Calculated properties

## PbSnS$_2$ in Cm
HSE06@PBE results
remark: doubtful: the gap is so narrow that the bands may be crossed or inverted
theoretical direct gap E$_g$,dir: 0.059 eV

## ordered Cd$_{0.25}$Zn$_{0.75}$O in P-43m
GW (G0W0@PBEsol) results
theoretical direct gap E$_g$,dir: 1.109 eV
lab value: Cd0.25Zn0.75O (alloy, P63mc): band gap = 2.46 eV (film, near-band-edge luminescence)

## rutile (TiO$_2$), -0.5% isotropic strain within the (001) plane
GFN1-xTB (tight binding) results
theoretical direct gap E$_g$,dir: 1.478 eV
lab value: unstrained TiO2 (rutile, P42/mnm): smallest direct gap = 3.2 eV

## ordered Mg$_{0.5}$Hg$_{0.5}$I$_2$ in P-4m2
GW (G0W0@LDA) results
theoretical direct gap E$_g$,dir: 2.895 eV

## InAl$_5$Sb$_6$ in C222, +3.6% axial strain in the [100] direction
HSE06@PBE results
theoretical direct gap E$_g$,dir: 1.576 eV

## ordered Ge$_{0.5}$Si$_{0.5}$O$_2$ in C2, -4.5% [001] uniaxial strain, lateral dimensions fixed
HSE06@PBE results
theoretical direct gap E$_g$,dir: 6.229 eV

## PbAs2S4 in Pnma, at 4 GPa
HSE06@PBE results
theoretical direct gap E$_g$,dir: 1.383 eV

## HfWO$_5$ in Pmn2$_1$
HSE06@PBE results
theoretical direct gap E$_g$,dir: 2.587 eV